Simulation summary

Calculations on N3ScW (space group R3c) with r2SCAN yield a cohesive energy including spin-orbit coupling of 6.29 eV/atom.
Calculations on BaMg2O7Si2 (space group C2/c) (300 K) with r2SCAN yield a κL along a in a single 100 nm grain of 1.1 W/m·K, an intragranular κ_lat along the b axis (grain size 100 nm) of 1.7 W/m·K and a phonon thermal conductivity in the c direction inside one 100 nm grain of 1.5 W/m·K.
With r2SCAN, we obtain for fcc gold a Fermi velocity vF (rms) of 1.44 ×10⁶ m/s, an ω_log of 8.6 meV, a root-mean-square phonon energy ħω_2 weighted by electron–phonon coupling of 10 meV, an EPC constant λ × second moment of the phonon energy ⟨ω²⟩ of 21 meV², a λ-weighted median phonon energy of 8.8 meV and a ħω_max of 18 meV.
With r2SCAN, we obtain for Tb(SeO3)Cl (space group Pnma) a √⟨u_a²⟩ of Cl at 298 K of 0.130 Å, a Cl rms displacement from equilibrium along b, ⟨u_b²⟩^(1/2), at 298 K of 0.195 Å, an rms displacement of Cl along c at 298 K of 0.122 Å, a √⟨u_a²⟩ of O at 298 K of 0.139 Å, an O rms displacement from equilibrium along b, ⟨u_b²⟩^(1/2), at 298 K of 0.113 Å and an rms displacement of O along c at 298 K of 0.127 Å.
Calculations on germanium-I (600 K) with r2SCAN yield a phonon frequency below which 50% of the heat is carried of 59 1/cm and a phonon frequency below which 90% of the heat is carried of 145 1/cm.
With r2SCAN, we obtain for hexagonal GaO3Y (space group P63cm) (600 K) a lattice thermal conductivity along the a axis of 4.7 W/m·K, a lattice thermal conductivity along the b axis of 4.7 W/m·K and a lattice thermal conductivity along the c axis of 7.2 W/m·K.
Calculations on Ag2InS4Sc (space group I-4) with r2SCAN yield a maximum TSM electromechanical coupling k² of 5.7 %, a maximum e31,f of 0.34 C/m² and a maximum energy harvesting figure of merit of 1.4 GPa.
Calculations on potassium ytterbium diselenide (space group R-3m) with r²SCAN+rVV10 yield a cell volume per atom of 28 Å³/atom. In experiments on it, the volume is 27.68 Å³/atom (293 K, diffraction).
Calculations on AgAlGeSe4 (space group I-4) with r2SCAN yield a no of 2.673 and a nc of 2.654.
With HSE06 with spin–orbit coupling, we obtain for AsCaFZn (space group P4/nmm) an intrinsic carrier density at 900 K of 9.5e+14 cm⁻³.
With r2SCAN, we obtain for Nb3O24P6Sb (space group R3) an elastic tensor component C15 of -3.0 GPa.
Calculations on holes in Zn2Sn2SbP3 (space group C2) with r²SCAN with spin–orbit coupling (remark: The undoped crystal's own electrons and holes change the coefficient by 10 μV/K or more up to 10¹⁸ per cm³ at 900 K, and the second set's often at heavier doping and lower temperature too. Those values hang on the gap, and on giving electrons and holes the same relaxation time. r2SCAN usually makes a gap too narrow. HSE06 gives these bands a gap of 1.00 eV) yield a 600 K Seebeck coefficient when doped to 1e+18 carriers per cubic centimeter of 524 μV/K, a 600 K Seebeck coefficient when doped to 1e+19 carriers per cubic centimeter of 334 μV/K, a 600 K Seebeck coefficient when doped to 1e+20 carriers per cubic centimeter of 179 μV/K and a 600 K Seebeck coefficient when doped to 1e+21 carriers per cubic centimeter of 79 μV/K.
With r²SCAN+rVV10 and r²SCAN, we obtain for boron monosulfide (space group P-3m1) a Frohlich constant for electrons of 0.114, a polaron binding energy E_pol (electron) of 9.7 meV, an electron-polaron mass m_pol of 0.46 m₀, a Fröhlich electron-phonon coupling parameter for holes of 0.151, a hole polaron binding energy of 13 meV and a hole polaron effective mass of 0.65 m₀.
Calculations on Ga2Se2SrTe2 (space group Cccm) (300 K) with r²SCAN+rVV10 yield a κL along a in a single 100 nm grain of 1.8 W/m·K, an intragranular κ_lat along the b axis (grain size 100 nm) of 0.95 W/m·K and a phonon thermal conductivity in the c direction inside one 100 nm grain of 0.79 W/m·K.
With r²SCAN+U, we obtain for CoF6Sn (space group R-3) a first moment of the normalized cobalt partial phonon density of states of 219 1/cm, a first moment of the normalized tin partial phonon density of states of 222 1/cm and a first moment of the normalized fluorine partial phonon density of states of 306 1/cm.
Calculations on BiO4Sc (space group P2/c) with r2SCAN yield a cell volume per atom of 13 Å³/atom.